DFT results

- MnFe₇ (I4/mmm): MEAM (force field) frequency of the lowest Γ-point optical mode (negative values denote imaginary frequencies) 148.6 1/cm
- MnP-type NiGe, shear strain of +2.4% between the [100] and [001] directions: GGA-PBEsol computed bandgap energy 0.0 eV
- Ni₂Cu₄Al (C2/m): r²SCAN (remark: doubtful: it includes the strain energy of another functional's geometry) formation energy from the elements -0.1 eV/atom
- scheelite-type ZrGeO₄, under biaxial strain of -0.5% in the (001) plane: r²SCAN out-of-plane strain ε_⊥ for the (001) orientation 0.443 %
- rhombohedral Bi (R-3m), shear strain of +2.25% between the [1-100] and [11-20] directions: MACE-MPA-0 (machine-learned potential) energy difference ΔE with respect to the unstrained lattice 0.777 meV atom⁻¹, shear stress σ_s 0.305 GPa
- In2Ga3As2Sb3 (R3m): PET-OMAD-S+D3(BJ) (machine-learned potential) formation energy from the elements -0.1 eV/atom
- CrFe₂Ni₅ (I4/mmm), under biaxial strain of -3% in the (001) plane: PBEsol+DMFT largest lasting magnetic moment of any d shell in the paramagnetic regime 1.775 Bohr magnetons, largest instantaneous d-shell magnetic moment 2.327 Bohr magnetons
- ZrPtO₄ (I4₁md): SCAN (remark: doubtful: it includes the strain energy of another functional's geometry) formation energy from the elements -2.2 eV/atom
- Mg2Zn3S5 (Imm2): SCAN computed bandgap energy 3.0 eV
- LiCu₃ (Pm-3m): r2SCAN+SOC formation energy from the elements 0.0 eV/atom
- InAlSbAs (Pmm2): GW (G₀W₀@PBE) computed direct band gap 0.672 eV
- SrAlB2O6 (R-3), at 6 GPa: r²SCAN density of electronic states g(E) within roughly 0.2 eV on either side of the Fermi level 0.772 states/eV per atom
- Cs4Ge2Cl4IBr3 (Amm2): DD-RSH-CAM computed bandgap energy 3.0 eV
- Zr₂CoNiPb₂ (P-4m2): r2SCAN+rVV10 density of electronic states g(E) within roughly 0.2 eV on either side of the Fermi level 0.533 states/eV per atom, spin polarization near the Fermi level -78.61 %, maximum spin magnetic moment on a single atom 1.187 Bohr magnetons
- Nb₂FeIr₂CoAl₂ (P-4m2): GGA-PBEsol net magnetic moment μ 0.4 Bohr magnetons per atom
- α-nitrogen (N), external pressure of 0.5 GPa: rev-vdW-DF2 (remark: doubtful: the pseudopotential, basis or grid may have caused an error) electron effective mass m* 1.62 m_0
- Co₂Se₃ (R-3): GGA-PBEsol atomic volume 16 Å³ per atom
- GeIBr₂ (C2/m), external pressure of 3 GPa: rev-vdW-DF2 atomic volume 31 Å³ per atom
- TiTe₃Se (Ama2), in the HfTe₃Se lattice: HSE density of electronic states g(E) within roughly 0.2 eV on either side of the Fermi level 0.097 states/eV per atom
- IrAuCu₄ (Pmmm): LDA (remark: doubtful: it includes the strain energy of another functional's geometry) formation energy from the elements 0.1 eV/atom
- YAl₂BN₄ (P2/m): MS0 electron effective mass m* 0.44 m_0
- Ba2ScBiPb2O9 (Cmmm): LDA (remark: doubtful: it includes the strain energy of another functional's geometry) formation energy from the elements -2.1 eV/atom
- Cu₂InAlO₄ (P2/m), external pressure of 1.5 GPa: LDA direction-averaged hole mass m_h (harmonic mean) 1.081 m_0
- γ-FeSi₂: GGA-PBEsol atomic volume 13 Å³ per atom [experiment: FeSi2 (P4/mmm): volume 12.88 Å³/atom (diffraction)]